Compound; Space group; Case; Theory; Remark; Result; measured
Mg3As2; #12; -; DFT (r2SCAN); -; volume 21.7 Å³/atom; Mg3As2 (Pn-3m): volume 22.70 Å³/atom (diffraction)
MgCd2SSe2; #44; -; DFT-PBEsol; -; bulk modulus 53 GPa; -
Bi2O2ClBr; -; sheet, +1% biaxial strain in its plane; SevenNet-l3i5+D3(BJ) (machine-learned potential); without LO-TO splitting; top optical phonon 521 cm-1; -
CaSnS2; #123; -; LDA (VWN); doubtful: it includes the strain energy of another functional's geometry; energy relative to the P21/m structure -21.27 meV/atom; -
InN; -; +2.25% biaxial strain in the (0001) plane; DFT (r2SCAN); -; "energy relative to the unstrained cell 11.89 meV/atom; mean in-plane stress, positive in tension 5.434 GPa"; -
C18H8N4S2; C2/m; -; r2SCAN+D3(BJ); -; energy of formation 0.08 eV/atom; -
K2H4SnS2O10; #2; -; MACE-MPA-0 (machine-learned potential); -; bulk modulus 23 GPa; -
BaRhSO6; P312; +2.25% shear strain between [0001] and [11-20]; DFT (r2SCAN); -; net moment 0.11 μB/atom; -
LaAgSbF; P4/nmm; on the lattice of LaAgAsF; DFT (r2SCAN); -; density of states within about 0.2 eV of the Fermi level 0.028 states/eV per atom; -
La2Hf2O5Se2; I4/mmm; -; OFR2; -; volume 18.1 Å³/atom; -
Au2InSeS2; #9; -; PET-OMAD-S (machine-learned potential); without LO-TO splitting; top optical phonon 347 cm-1; -
RuSb; #62; +2.4% biaxial strain in the (010) plane, other dimensions held; CHGNet 0.3.0 (machine-learned potential); doubtful: it relaxed to a cell whose proportions differ from the given one's by over 8%; "energy relative to the unstrained cell 13.25 meV/atom; mean in-plane stress, positive in tension 4.743 GPa"; -